{"compound": "Cd2SSe", "space_group": "P-4m2, #115", "method": "vdW-DF-cx", "theoretical E_gap [eV]": 0.83}
{"compound": "Nb3Sn", "space_group": "Pm-3m", "method": "PBEsol", "E_form [eV atom⁻¹]": -0.13, "measured": "NbSn0.3333 (alloy, Pm-3n): formation enthalpy -21.59 kJ/mol (298 K, Knudsen effusion mass spectrometry at high temperature)"}
{"compound": "Sc3AlN4", "space_group": "Cmmm, #65", "method": "MACE-MPA-0+D3(BJ) (machine-learned potential)", "shear modulus (VRH average) [GPa]": 162.4, "Hill-averaged Young's modulus [GPa]": 396.8, "ν_H": 0.221, "polycrystalline P-wave velocity [km/s]": 10.27, "shear sound speed (polycrystalline) [km/s]": 6.145, "Θ_D (elastic) [K]": 924.1}
{"compound": "Sc6GaN7", "space_group": "Immm, #71", "system": "(100) biaxial strain, ε = -1%", "method": "PET-MAD-S 1.6 (machine-learned potential)", "average volume per atom [A^3/atom]": 10.9}
{"compound": "Ag2ZrWS6", "space_group": "R3", "method": "PBE", "average volume per atom [A^3/atom]": 20.9}
{"compound": "Ti5Nb2N7", "space_group": "C2/m, #12", "method": "r2SCAN", "E_form [eV atom⁻¹]": -1.72}
{"compound": "NaLaRu2O6", "space_group": "Amm2, #38", "system": "(001) biaxial strain, ε = +2%", "method": "PBE", "electronic DOS in a window of about ±0.2 eV centered on the Fermi energy [states/eV per atom]": 0.543, "electron spin polarization in an energy window around E_F [%]": -1.41, "maximum local spin moment [μB]": 0.462, "strain energy per atom [meV/atom]": 8.885, "average in-plane stress (σ_xx + σ_yy)/2 (tensile > 0) [GPa]": 6.047}
{"compound": "Sn5Ge5Si2", "space_group": "Cm, #8", "system": "+5.4% shear deformation between [100] and [010]", "method": "GFN1-xTB (tight binding)", "strain energy per atom [meV/atom]": 6.601, "σ_shear [GPa]": 1.462}
{"compound": "YGaAlN3", "space_group": "Cm, #8", "method": "PBEsol", "mass per unit volume [g/cm3]": 4.953, "mean distance to the closest neighbouring atom [Å]": 1.969, "lattice parameter a [Å]": 5.811, "unit cell dimension b [Å]": 10.17, "lattice constant c [Å]": 10.33, "∠(a, c) of the conventional cell [degrees]": 90.00}
{"compound": "ZrWTaC3", "space_group": "P3m1", "method": "PBEsol", "electronic DOS in a window of about ±0.2 eV centered on the Fermi energy [states/eV per atom]": 0.343}
{"compound": "CdZnS2", "space_group": "P3m1, #156", "method": "MACE-MPA-0 (machine-learned potential)", "frequency of the lowest Γ-point optical mode (negative values denote imaginary frequencies) [cm⁻¹]": 54.08}
{"compound": "diamond cubic tin", "method": "SCAN", "average volume per atom [A^3/atom]": 35.2, "measured": "volume 34.19 Å³/atom (diffraction)"}
{"compound": "PZT 50/50", "space_group": "Pmm2, #25", "system": "+4.5% biaxial strain in (001), no Poisson relaxation", "method": "PBEsol", "remark": "doubtful: the cells may differ in a second way, such as a distortion that only some of them made, so their differences needn't come from the stated change", "average electron effective mass [mₑ]": 0.38}
{"compound": "WSbO4", "space_group": "I4_1/a, #88", "system": "lattice fixed to that of WBiO4", "method": "PBEsol", "electronic DOS in a window of about ±0.4 eV centered on the Fermi energy [states/eV per atom]": 0.440}
{"compound": "zinc-blende indium nitride", "method": "PBEsol", "incompressibility [GPa]": 135, "measured": "InN (wurtzite, P63mc): bulk modulus 139 GPa (X-ray)"}
{"compound": "Ca3Ag3SbPAs", "space_group": "P-6, #174", "system": "(0001) biaxial strain, ε = -1%", "method": "SevenNet-0 (machine-learned potential)", "average volume per atom [A^3/atom]": 22.2}
{"compound": "CuIn4GaS8", "space_group": "F-43m, #216", "system": "+2% biaxial strain in (111), no Poisson relaxation", "method": "PBE", "theoretical E_gap [eV]": 0.00}
{"compound": "NbC", "space_group": "P63/mmc", "system": "on the lattice of NbN", "method": "PET-OMAD-S (machine-learned potential)", "elastic tensor component C44 [GPa]": 171.7, "ν_H": 0.281, "polycrystalline P-wave velocity [km/s]": 8.822, "shear sound speed (polycrystalline) [km/s]": 4.868, "Θ_D (elastic) [K]": 733.4, "measured": "unstrained NbC (Fm-3m): Poisson's ratio 0.22 (298 K); unstrained NbC (NaCl type, Fm-3m): Debye temperature 637 K (298 K, diffraction, X-ray Debye-Waller factors)"}
{"compound": "Ca2VN3", "space_group": "C2/c", "method": "PBEsol", "theoretical E_gap [eV]": 1.71}
{"compound": "Sb2Se2Te", "system": "sheet, +4.5% biaxial strain in its plane", "method": "rev-vdW-DF2", "theoretical E_gap [eV]": 0.37}
{"compound": "HfTi3N4", "space_group": "Cmmm, #65", "system": "(100) biaxial strain, ε = +1%", "method": "r2SCAN", "average volume per atom [A^3/atom]": 10.2}
{"compound": "SrBi2Se4", "system": "nanosheet", "method": "HSE06+D3(BJ)", "ionization potential [eV]": 6.59}
{"compound": "NbSiC2", "space_group": "P3m1, #156", "system": "(0001) biaxial strain, ε = -2.4%", "method": "LAK", "electronic DOS in a window of about ±0.2 eV centered on the Fermi energy [states/eV per atom]": 0.220}
{"compound": "Na3As-type sodium antimonide", "method": "PET-MAD-S 1.6 (machine-learned potential)", "average volume per atom [A^3/atom]": 29.0, "measured": "volume 29.48 Å³/atom (diffraction)"}
{"compound": "InAlAsP", "space_group": "Pmm2", "system": "-1% uniaxial strain along [100]", "method": "PBE", "strain energy per atom [meV/atom]": 0.745, "uniaxial stress (tension positive) [GPa]": -0.959}
{"compound": "SnCdSSe", "space_group": "R3m, #160", "method": "PBEsol", "average volume per atom [A^3/atom]": 23.1}
{"compound": "rhombohedral lanthanum aluminate", "space_group": "R-3c, #167", "method": "LDA", "remark": "doubtful: it includes the strain energy of another functional's geometry", "relative energy vs. the I4/mcm polymorph [meV/atom]": 0.33}
{"compound": "WVS4", "system": "nanosheet, biaxial in-plane strain ε = +3%", "method": "PET-OMat-S (machine-learned potential)", "strain energy per atom [meV/atom]": 24.73, "average in-plane stress (tensile positive) [N/m]": 4.316}
{"compound": "inverse perovskite Ti3InC", "method": "MACE-MPA-0 (machine-learned potential)", "average volume per atom [A^3/atom]": 15.1}
{"compound": "wurtzite aluminum nitride", "system": "uniaxial [11-20] strain of +0.8%", "method": "GLLB-SC", "theoretical minimum direct energy gap [eV]": 6.374, "measured": "unstrained AlN (P63mc): band gap 6.23 eV (300 K)"}
{"compound": "MgSnAl4O8", "space_group": "F-43m, #216", "method": "PBE", "mass per unit volume [g/cm3]": 4.161, "mean distance to the closest neighbouring atom [Å]": 1.982, "lattice parameter a [Å]": 8.457, "average Sn-site bond length (4 nearest neighbors) [Å]": 2.163}
{"compound": "Sn4WS2Se8", "space_group": "P3m1, #156", "method": "r2SCAN", "electronic DOS in a window of about ±0.4 eV centered on the Fermi energy [states/eV per atom]": 0.199}